Within DFT-HSE06, B$_4$P$_3$Bi in Amm2 is found to have a calculated band gap of 0.54 eV.

Within GW (G₀W₀@r2SCAN), Sr$_2$NiF$_6$ in Cmce (remark: doubtful) is found to have a calculated band gap of 4.29 eV.

As measured, unstrained Y2SiO5 (C2/c) has an optical gap of 6.69 eV (8 K). Within r2SCANh, X2-Y$_2$SiO$_5$ in C2/c ((001) in-plane biaxial strain of +2%) is found to have a calculated band gap of 6.12 eV.

Within DFT (LDA), ordered Sb$_2$S$_{0.5}$Se$_{1.5}$Te in R3m ((0001) in-plane biaxial strain of -3%) is found to have a calculated band gap of 0.43 eV.